Simulation summary

1. Ge3C (Pmn21): DFT-PBEsol density 5.639 g/cm³, mean distance to the nearest neighbour 2.022 Å, lattice constant a 3.563 Å, lattice constant b 6.036 Å, lattice constant c 6.296 Å, mean distance from the Ge site to its first shell of neighbours 2.044 Å
2. Ir2N (Fm-3m): MACE-MPA-0 (machine-learned potential) (remark: doubtful: the cell is unstable against strain in DFT) bulk modulus 345 GPa
3. LaLuAl2O6 (P-3m1): MACE-MPA-0+D3(BJ) (machine-learned potential) lowest optical phonon at the zone centre (negative if imaginary) 85.83 cm⁻¹
4. BTaO4 (I41/amd): DFT (LDA) calculated smallest direct gap 3.683 eV
5. MoSi2-type Au2Al, [001] axis strained by -3%, remaining dimensions unchanged: DFT-PBEsol (remark: without LO-TO splitting) highest zone-center phonon frequency 217 cm⁻¹
6. W4S3Se5 (P3m1), -2% equibiaxial strain in (0001): GFN1-xTB (tight binding) hole mass (harmonic mean over directions) 0.992 m_e, energy relative to the unstrained cell 10.09 meV/atom, mean in-plane stress, positive in tension -4.646 GPa
7. Cd2PI (R3m): PBE0@PBE calculated band gap 1.49 eV
8. La2Mg3Cd5 (Amm2): DFT-r2SCAN density of states within about 0.2 eV of the Fermi level 0.610 states/eV per atom
9. L12 Ni3Mn, -0.5% equibiaxial strain in (111): DFT-PBE density of states within about 0.2 eV of the Fermi level 1.053 states/eV per atom, spin polarisation near the Fermi level 11.12 %, largest spin moment on one atom 3.013 μB [experiment: unstrained Ni3Mn (Pm-3m): ordered moment 3.5 μB (for Mn, neutron diffraction)]
10. NiAg (R-3m), on the lattice of NiCu: DFT-PBE (remark: doubtful) density of states within about 0.2 eV of the Fermi level 0.764 states/eV per atom, spin polarisation near the Fermi level -18.22 %
11. CuAu-ordered Ga2PAs: DFT (LDA) volume 20.9 Å³ per atom
12. RuCoAl2 (P4/mmm): DFT-r2SCAN (remark: without LO-TO splitting) highest zone-center phonon frequency 393 cm⁻¹